Simulation summary

r2SCAN meta-GGA predicts that a (001)-oriented BaPr$_{3}$Ni$_{4}$ surface (#13) (no spin) has a surface energy of 0.85 J m⁻².
r2SCAN meta-GGA gives SrLu$_{11}$Ir$_{12}$ (#123) a formation energy per atom of -0.92 eV atom⁻¹.
DFT (PBE) predicts that CaNi$_{2}$As$_{2}$ (#139) has a volume per atom of 16.8 A^3/atom.
r2SCAN meta-GGA predicts that PaNi$_{2}$Si$_{2}$ (#139) has a net magnetization of 0.00 μB/atom.
Our DFT code (r2SCAN) gives silicon alloyed with 35% germanium and grown at 500 °C with 10^20 gallium atoms per cubic centimeter (remark: an upper limit) a base-10 logarithm of the compensating charge per cubic centimeter of 12.
RPBE gives a (100)-oriented Mn$_{4}$Ni$_{5}$Sb$_{4}$ surface (#115) a C adsorption energy (RPBE) of 2.09 eV, an O adsorption energy (RPBE) of -0.33 eV and a DFT-RPBE ΔΔE_ads(C − O) of 2.42 eV.
When La2MoO4(Te2O5)(TeO3) (Pnma) is measured, the volume is 16.18 Å³/atom (293 K, diffraction). r2SCAN+D4 gives La$_{2}$MoO$_{4}$(Te$_{2}$O$_{5}$)(TeO$_{3}$) (#62) a volume per atom of 15.3 A^3/atom.
VASP (PBE-TS) gives CAN-GaPO$_{4}$ (315 K, 8 bar) (CF4 alone) a negative of the adsorption enthalpy of 42.7 kJ/mol and a guest diffusion barrier of 0.201 RT.
PBEsol, with faces that a learned potential relaxed and DFT didn't gives ZrBH (#166) a nanoparticle formation energy ΔE$_{f}$ at a size of 5 nm, using slab models relaxed only with a machine-learned interatomic potential of -0.702 eV atom⁻¹.
r2SCAN hyperfine tensors gives OV⁰ in 3C-SiC with side Ge at (−1, −1, 0)% strain, 6.4% ¹³C and 0.5% ²⁹Si an expected number of nuclear memories per defect of 0.907.
Our DFT code (PBEsol) predicts that AlN: AlN with 1 B, 1 Sc and 1 H added, and 2 Al removed, in charge state −1, structure 8f839e has an E − E$_{start}$ of -1.32 eV.
RPBE predicts that Cu3Pd/Cu(111) at +2% strain, 400 °C, 100 Pa (remark: counted from water less hydrogen) has a ΔE_O of 1.10 eV.